Zn$_{17}$FeW$_{18}$N$_{36}$ in C2/m | DFT-r2SCAN | E$_{form}$ -0.41 eV per atom
CdBe$_{15}$Se$_8$S$_8$ in Fmm2 | r2SCANh | magnetic moment per atom 0.00 μB/atom
telluronevskite (Bi$_3$TeSe$_2$) | rev-vdW-DF2 | crystallographic density D$_x$ 8.00 g/cm^3 | ΔE vs. competing phases 0 meV atom⁻¹ | DOS at E$_F$ 0.05 per eV per atom
Ba$_3$Sb$_2$S$_7$ in C2/c | DFT-HSE06 | computed E$_g$ 2.77 eV
Pb$_{16}$PdZr$_{12}$Ti$_3$O$_{48}$ in P1 | DFT-r2SCAN | crystallographic density D$_x$ 7.97 g/cm^3 | energy of cohesion 5.90 eV per atom
Y$_4$Ni$_3$Ge in Pmm2 | DFT-r2SCAN | B$_0$ 80 GPa
ErAgSn in P63mc, (10-12) surface | DFT-r2SCAN (remark: on the Sn side of (10−12), O next to Er, H to Er and Sn) | energy barrier for H$_2$O dissociation from the molecularly adsorbed state (r²SCAN) 0.25 eV | E$_{ads}$(dissociated H$_2$O, adjacent fragments, r2SCAN) -2.60 eV | energy of the H$_2$O dissociation transition state with the r2SCAN functional -0.89 eV
CoTiO3 in R3c | DFT-r2SCAN | B$_0$ 196 GPa
CeSiO in R-3m | DFT-r2SCAN | crystallographic density D$_x$ 5.47 g/cm^3 | ΔE vs. competing phases 25 meV atom⁻¹ | energy of cohesion 6.08 eV per atom | DOS at E$_F$ 0.41 per eV per atom
BaPb7Zr4Ti4O24 in Fmm2 | r2SCANh | magnetic moment per atom 0.00 μB/atom
Hf$_3$Ni$_7$(101) surface in P$\bar{1}$, spin-unpolarized | DFT-r2SCAN | surface formation energy 2.40 J/m²
Mg17Al11Sn in Cm | DFT-r2SCAN | V/N 20.1 Å³ per atom
ScMg$_3$Au$_2$(010) surface in Pmc2$_1$ | DFT-r2SCAN (remark: on (010), with the saddle 0.54 eV below the gas) | r2SCAN H$_2$O(g) dissociative chemisorption barrier 0.00 eV
spinel ZnAl$_2$Se$_4$ | r2SCAN+rVV10 | V/N 21.0 Å³ per atom [measured: ZnAl2Se4 (I-4): volume = 23.58 Å³/atom (diffraction)]
Zn$_2$MnTa$_2$O$_8$ in C2/c | DFT-r2SCAN | B$_0$ 145 GPa
lithiowodginite (LiTa$_3$O$_8$), neutral O vacancy (V$_{O}$), oxygen chemical potential at its upper limit | DFT-r2SCAN | defect formation energy 6.11 eV
Ga$_2$S$_3$(11$\bar{2}$3) surface in P$\bar{3}$m1 | r2SCAN+rVV10 (remark: perhaps lowered by a distortion) | surface formation energy 0.30 J/m²
PbZrO$_4$ in P2/c | DFT-r2SCAN | crystallographic density D$_x$ 7.64 g/cm^3 | ΔE vs. competing phases 35 meV atom⁻¹ | energy of cohesion 5.63 eV per atom
Co7NiSi16 in Fm-3m, (111) surface | DFT-r2SCAN | r2SCAN-calculated energy of nondissociative adsorption of H$_2$O -0.28 eV
Fe5Sn7 in I4mm, (112) surface | DFT-r2SCAN | surface formation energy 0.78 J/m²
CuGaSeS in Cc | DFT-r2SCAN | V/N 20.1 Å³ per atom
HoCuPb in P63/mmc | DFT-r2SCAN | V/N 22.1 Å³ per atom
perovskite LuGaO3 in Pnma, (112) surface | DFT-r2SCAN | ionization potential 6.57 eV
Cu$_3$TaSe$_3$S in R3m | DFT-HSE06 | computed E$_g$^dir 3.09 eV | computed band gap with SOC 2.47 eV
Pt$_2$Ge(101) surface in I4/mmm, slab: large | BEEF-vdW, on RPBE's structures | E$_{ads}$ of CO (BEEF-vdW) -1.13 eV
ordered BeTe$_{0.75}$Se$_{0.25}$ in P$\bar{4}$m2 | r2SCAN+rVV10 | crystal elongation from the Wulff construction 1 | equilibrium morphology flatness 1.02 | surface area fraction of the dominant form on the equilibrium crystal shape 68 % | ⟨γ⟩_Wulff 0.57 J/m² | formation energy of a 5 nm nanoparticle -0.454 eV per atom | equilibrium morphology sphericity 0.90
Zr$_3$Ge(110) surface in P4$_2$/n | DFT-r2SCAN | surface formation energy 1.71 J/m²
Ni$_2$Si$_3$ in P6$_3$/mmc, neutral Ni vacancy (V$_{Ni}$) | DFT-r2SCAN | change in total supercell magnetisation on introducing a vacancy 0.00 μ_B
CaC$_2$O$_4$ in Pmna | DFT-r2SCAN | E$_{form}$ -1.96 eV per atom [measured: CaC2O4 (phase not stated): formation enthalpy = -1360.6 kJ/mol, or -2.0145 eV/atom (single crystal, 298 K)]
YTa$_3$C$_4$(201) surface in Cmmm | RPBE | RPBE-calculated oxygen adsorption energy ΔE_O* 0.04 eV | *H$_2$O adsorption energy ΔE from RPBE -0.50 eV | DFT-RPBE adsorption energy of atomic oxygen minus that of H$_2$O 0.53 eV
Tm$_2$SnTe in I4$_1$/amd | DFT-HSE06 | E$_{form}$ -1.15 eV per atom
LuMg$_2$SbO$_6$ in R3 | DFT-r2SCAN | V/N 11.5 Å³ per atom